DFT results

| Crystal | Symmetry | System | Method | Mean atomic volume [Å3/atom] | measured |
|---|---|---|---|---|---|
| tetragonal Cu3Fe | I4/mmm | - | r²SCAN | 11.7 | - |
| cubic AlBaBr6 | Fm-3m | 3 GPa | MS-B86bl | 41.3 | - |
| TiNi4Al5 | P4/mmm | -1% biaxial strain in the (001) plane | GGA-PBEsol | 12.4 | - |
| tetragonal EuFCl | P4/nmm | ε_[001] = +1%, uniaxial | MACE-MPA-0 (machine-learned potential) | 19.1 | - |
| tetragonal Zn4SSePo2 | I-42m | - | r²SCAN | 26.0 | - |
| Pb2Hf2ZrO8 | C2/m | at 20 GPa | rSCAN | 13.5 | - |
| cubic In4Fe | Im-3m | ferromagnetic alignment | rVV10 | 24.4 | - |
| C3BrN | P21/m | at 2 GPa | PET-MAD-S 1.6+D3(BJ) (machine-learned potential) | 16.4 | - |
| monoclinic Cd2AuAg7Sb | Cm | - | GGA-PBEsol | 17.9 | - |
| trigonal Sn3HfS6Se2 | P3m1 | +3% biaxial strain parallel to (10-10) | rev-vdW-DF2 | 24.9 | - |
| rhombohedral COS | R3m | - | rVV10 | 20.2 | - |
| orthorhombic VZrHf2N4 | Pmmm | - | HSE | 11.2 | - |
| tetragonal Sn2Hg2S3Te | P4mm | - | GGA-PBEsol | 24.1 | - |
| rhombohedral CuYS2 | R-3m | - | MACE-MPA-0+D3(BJ) (machine-learned potential) | 25.1 | CuYS2 (Pnma): volume = 21.06 Å³/atom (diffraction) |
| tetragonal NiRu2Mo | P4/mmm | ε_[100] = -0.8%, uniaxial | r²SCAN | 13.2 | - |
| Gd5Pb3C | P-6c2 | - | PBE+U | 27.3 | - |
| orthorhombic CF4 | Cmc2_1 | - | PET-MAD-S 1.6+D3(BJ) (machine-learned potential) | 12.2 | CF4 (C2/c): volume = 13.28 Å³/atom (diffraction) |
| tetragonal TlZn2Y2 | P4/mbm | - | HSEsol | 22.4 | - |
| hexagonal WMoN2 | P-6m2 | 10 GPa | GGA-PBEsol | 9.8 | - |
| tetragonal Ni2WSi2 | I4/mmm | - | SevenNet-l3i5 (machine-learned potential) | 12.6 | - |
| orthorhombic Ti2Zr3Si3 | Cmcm | +1% biaxial strain parallel to (100) | r²SCAN | 18.1 | - |
| tetragonal CdSiN2 | I-42d | +1.2% biaxial strain parallel to (001) | GGA-PBEsol | 11.8 | - |
| hexagonal Ni3Co3Fe | P6_3/m | -1.2% biaxial strain parallel to (0001) | MACE-MPA-0 (machine-learned potential) | 10.9 | - |
| rhombohedral AlTi3Te6 | R-3 | - | GGA-PBEsol | 24.2 | - |